LiFeAs (P4/nmm): theory against experiment

Bulk modulus
- calculated, r²SCAN: 51 GPa
- calculated, GGA-PBEsol: 70 GPa
- expt.: 57.3 GPa (powder, X-ray diffraction in a helium-loaded diamond anvil cell)